Compound, Symmetry, System, experiment, Theory, Volume [Å³/atom]
As1 Ga4 P1 Sb2, "Pm, #6", uniaxial [100] strain of +2.4%, -, DFT-PBEsol, 25
Au1 Bi1 Pd3 Sn1, "P3m1, #156", -, -, DFT-PBE, 19
Ag, "Fm-3m, #225", -, volume = 16.87 Å³/atom (diffraction), DFT-PBE, 18
NiAs-type MgTe, P63/mmc, -, MgTe (P63mc): volume = 33.00 Å³/atom (diffraction), PBEsol+D3, 26
Ba1 O6 Sr1 Ti2, "P4/mmm, #123", -, -, PET-OMat-S (machine-learned potential), 13
Ge1 O6 Si2, "C222, #21", uniaxial [001] strain of +2%, -, PET-OMat-S (machine-learned potential), 15
β-tin Si, "I41/amd, #141", -, Si (Fd-3m): volume = 20.02 Å³/atom (diffraction), GFN1-xTB (tight binding), 17
Ba2SrTi3O9, Cmmm, at 8 GPa, -, DFT-r2SCAN, 12
Ge1 Pt4 Si3, "Pm, #6", under biaxial strain of -2.4% in the (100) plane, -, SevenNet-l3i5 (machine-learned potential), 16
B1 GeC, -, -, -, GFN1-xTB (tight binding), 11
Si1 Sn1, "P63mc, #186", -, -, DFT-PBE, 28
Fe3 Mn2, "Fmmm, #69", uniaxial [010] strain of -2.4%, -, DFT-PBEsol, 11
Cd1 Sn1 Te2, "P4mm, #99", -, -, rev-vdW-DF2, 32
Gd1 In3 Mg1 Pt1, "Pmma, #51", -, -, PBE+U, 23
Au1 Cu2 In2, "P3m1, #156", -, -, PET-OMat-S (machine-learned potential), 19
La2 O3, "P-4m2, #115", -, La2 O3 (Ia-3): volume = 18.62 Å³/atom (diffraction), DFT-PBEsol, 18
Cu2 P2 Zr1, "P-3m1, #164", -, -, PET-OMAD-S (machine-learned potential), 15
Au3 Bi2 Pt1 Sn2, "P3m1, #156", 0.5 GPa, -, DFT-PBE, 24
scheelite-type NaLaW2O8, "I-4, #82", uniaxial [001] strain of +1%, -, PET-OMat-S (machine-learned potential), 14
w-BN, P63mc, -1.2% uniaxial strain along [1-100], unstrained BN (F-43m): volume = 5.91 Å³/atom (diffraction), revPBE, 6
AuAlSSe, Pmm2, -, -, PBE+D3(BJ), 21
Ir2 Ti1 Zn1, "Fm-3m, #225", under biaxial strain of -2.4% in the (111) plane, -, DFT-r2SCAN, 14
Lu1 O3 Y1, "P3m1, #156", -, -, AM05, 13
Ge3 Si4 Sn3, "Imm2, #44", under biaxial strain of +0.75% in the (001) plane, -, DFT-PBEsol, 25